Calculated properties

tetragonal K2ZrMoO6 in P4/mmm | PET-OMat-S (machine-learned potential) | bulk modulus 140 GPa
Ru3Ir5 in Amm2, +2.4% biaxial strain in the (001) plane, other dimensions held | DFT (PBEsol) (remark: doubtful: the k-mesh, or the interpolation on it, may be too coarse) | density of states within about 0.2 eV of the Fermi level 1.038 states/eV per atom
hcp Os | DFT-LDA | volume 13.7 Å³/atom; vs lab value: volume 13.99 Å³/atom (diffraction)
monoclinic Ni3Ag3Sn2 in Pm | PET-OMat-S (machine-learned potential) | volume 16.1 Å³/atom
MoSTe, two-dimensional structure, -1% uniaxial strain along the shortest lattice vector | PBEsol+D3(BJ) (remark: doubtful) | electron affinity 4.80 eV
orthorhombic In3AlP3As in Pmmm | DFT-LDA | volume 19.8 Å³/atom
β-AgLi in Pm-3m | SevenNet-0 (machine-learned potential) | shear modulus (Hill average) 5.33 GPa | Young's modulus (Hill average) 15.31 GPa | elastic constant C11 41.93 GPa | elastic constant C12 39.52 GPa | elastic constant C44 12.56 GPa | Poisson's ratio (Hill average) 0.437
tetragonal Cs2HgO2 in I4/mmm, (001) plane strained biaxially by -1% | SCAN | calculated smallest direct gap 2.545 eV
monoclinic ZnV2O6 in C2, (001) plane strained biaxially by +0.8% | DFT (PBE) (remark: doubtful: this method may have relaxed the cell to another structure than the given one) | mean electron mass 4.10 m_e
rhombohedral AlB4N4P in R3m, (0001) plane strained biaxially by +0.75% | DFT (PBE) | density of states within about 0.2 eV of the Fermi level 0.037 states/eV per atom | energy relative to the unstrained cell 1.389 meV/atom | mean in-plane stress, positive in tension 4.031 GPa
4H-ZnS, initially P63mc, polymorph 1 | PBE+D4 | calculated band gap 2.22 eV; vs lab value: band gap 3.85 eV (4H)
ScAsSe2Te, two-dimensional structure | AM05 (remark: doubtful) | electron affinity 4.28 eV